Simulation summary

Calculations on Rb2Mn3Se4 (No. 21) with DFT-r2SCAN yield a largest atom-resolved magnetic moment of 4.22 μ_B, a magnetization of 0.23 T and an E(lowest non-FM order) − E(FM) of -296 meV per magnetic atom. With r2SCAN+rVV10, we obtain for TlAgMn2Te4 (No. 82) a largest atom-resolved magnetic moment of 4.30 μ_B, a magnetization of 0.00 T and an E(lowest non-FM order) − E(FM) of -64.3 meV per magnetic atom. With DFT-r2SCAN, we obtain for MnOsAl (No. 156) a largest atom-resolved magnetic moment of 3.42 μ_B, a magnetization of 0.00 T, an absolute DOS spin polarization at EF of 0.0 % and an E(lowest non-FM order) − E(FM) of -110 meV per magnetic atom. With DFT-PBE, we obtain for MgFe4Ge2 (No. 136) a largest atom-resolved magnetic moment of 1.95 μ_B, a magnetization of 0.00 T, an absolute DOS spin polarization at EF of 0.0 % and an E(lowest non-FM order) − E(FM) of -18 meV per magnetic atom. Calculations on Rb3Na2Gd5O10 (P-1) with DFT-r2SCAN (remark: the magnetic order is undecided) yield a largest atom-resolved magnetic moment of 6.86 μ_B, a magnetization of 0.24 T and an E(lowest non-FM order) − E(FM) of -4 meV per magnetic atom. With DFT-r2SCAN, we obtain for Na14Mn2O9 (P-3) a largest atom-resolved magnetic moment of 3.92 μ_B, a magnetization of 0.33 T and an E(lowest non-FM order) − E(FM) of 1 meV per magnetic atom. With DFT-r2SCAN, we obtain for Eu-124 (Ba2EuCu4O8) a largest atom-resolved magnetic moment of 6.04 μ_B, a magnetization of 0.00 T, an absolute DOS spin polarization at EF of 0.0 % and an E(lowest non-FM order) − E(FM) of -84 meV per magnetic atom. With r2SCAN+U, we obtain for PdVF7 (No. 8) a largest atom-resolved magnetic moment of 1.28 μ_B, a magnetization of 0.00 T and an E(lowest non-FM order) − E(FM) of -125.8 meV per magnetic atom. With r2SCAN+U, we obtain for Mn2FeCr3O8 (No. 166) a largest atom-resolved magnetic moment of 3.99 μ_B. With DFT-r2SCAN, we obtain for LaCu3Ga4O12 (No. 12) a largest atom-resolved magnetic moment of 0.98 μ_B, a magnetization of 0.00 T and an E(lowest non-FM order) − E(FM) of -10 meV per magnetic atom. Measurements on RbNiF3 (6H hexagonal perovskite, P63/mmc) find a saturation moment per atom of 0.152 μB (4.2 K). With r2SCAN+U, we obtain for RbNiF3 (P63/mmc) (remark: the magnetic order is undecided) a largest atom-resolved magnetic moment of 1.73 μ_B, a magnetization of 0.30 T and an E(lowest non-FM order) − E(FM) of -0.1 meV per magnetic atom. Calculations on MgOs (No. 123) with DFT-r2SCAN (remark: the magnetic order is undecided) yield a largest atom-resolved magnetic moment of 0.74 μ_B, a magnetization of 0.30 T, an absolute DOS spin polarization at EF of 29 % and an E(lowest non-FM order) − E(FM) of 0.7 meV per magnetic atom. With DFT-PBE, we obtain for CaSc5Al2 (Amm2) a largest atom-resolved magnetic moment of 0.11 μ_B, a magnetization of 0.05 T, an absolute DOS spin polarization at EF of 22 % and an E(lowest non-FM order) − E(FM) of 1 meV per magnetic atom. With DFT-r2SCAN, we obtain for MnRu2 (No. 62) a largest atom-resolved magnetic moment of 3.31 μ_B, a magnetization of 0.00 T, an absolute DOS spin polarization at EF of 0.0 % and an E(lowest non-FM order) − E(FM) of -143 meV per magnetic atom. With r2SCAN+U, we obtain for Li2FeO3 (Cc) a largest atom-resolved magnetic moment of 3.27 μ_B, a magnetization of 0.00 T and an E(lowest non-FM order) − E(FM) of -47.6 meV per magnetic atom. In experiments on MnRhP (P-62m), the saturation moment per atom is 1 μB (4.2 K, magnetization). Calculations on MnRhP (No. 62) with DFT-r2SCAN yield a largest atom-resolved magnetic moment of 3.56 μ_B, a magnetization of 0.97 T and an absolute DOS spin polarization at EF of 20 %.